Simulation summary

[PBE+U] rutile manganese(II) fluoride: formation enthalpy = -3.03 eV/atom [experiment: formation enthalpy = -189 kcal/mol (single crystal, 298 K)]
[HSE06, corrected for spin-orbit coupling] alpha-K2Hg3Sn2S8: formation enthalpy = -0.63 eV/atom
[vdW-DF-cx] calcium magnesium silicide (space group Pnma): formation enthalpy = -0.49 eV/atom
[RPBE] β-nickel monoaluminide: formation enthalpy = -0.64 eV/atom [experiment: formation enthalpy = -133 kJ/mol (give or take 0.018, at room temperature, by solution calorimetry)]